Computed values

Formula & Space group & Case & experimental value & Method & Result \\
\hline
Sc3AgN & Pm-3m & - & - & r2SCAN & formation energy from the elements -1.00 eV per atom \\
barite-type CsClO4 & - & - & density 3.33 g/cm³ (277 K) & r2SCAN & calculated density 3.32 g/cm3; ΔE vs. competing phases 16 meV per atom; E_coh 2.98 eV per atom \\
Ca2Mg2Hg & I4/mmm & - & - & r2SCAN & volume per atom 27.5 Å3/atom \\
Zr2TiMoGe2 & Immm & - & - & r2SCAN & volume per atom 17.7 Å3/atom \\
LiHCl2 & R-3m & - & - & HSE06 & calculated minimum direct energy gap 7.41 eV \\
CaMg2Pt & Pnma & wavelength: 350, thickness: 10 & - & PBEsol & smallest principal plasma frequency ħω_p 3.42 eV; median-to-maximum ratio of the plasma frequencies along the three principal axes 0.99; reflectivity at 350 nm 45 %; quasi-static Q_LSPR (−ε1/ε2) at 350 nm 0.48; CIELAB L* 84; a* (+ red, − green) -1 \\
ferroelectric LiNbO3 & - & - & formation enthalpy -1342 kJ/mol, or -2.782 eV/atom (rhombohedral, powder, 298 K, oxide melt solution calorimetry with thermochemical cycle) & r²SCAN+D4 & formation energy from the elements -2.84 eV per atom \\
LaI5 & P21212 & - & - & r²SCAN+rVV10 & calculated minimum direct energy gap 1.05 eV \\
NaBiTi2O6 & P4mm & - & Na0.5Bi0.5TiO3 (alloy, R3c): optical gap 3.03 eV (ceramic, direct-gap Tauc plot, UV-visible Tauc plot) & HSE06 & calculated minimum direct energy gap 4.21 eV \\
CdClF & P4/nmm & - & - & r2SCAN & formation energy from the elements -1.86 eV per atom \\
HgCdPI & Pna21 & - & - & the learned potential PET-MAD, at its own relaxed structure and not DFT's & volume V after geometry optimisation with a machine-learned force field 33.83 Å3/atom; E_f (MLIP energies, MLIP-relaxed geometries) -0.365 eV per atom; machine-learned force field energy above the hull of competing phases at MLFF-optimised geometries -18 meV per atom \\
wurtzite BeO & P63mc & - & - & TASK & calculated energy difference ΔEg between the smallest direct and fundamental band gaps in TASK 0.00 eV \\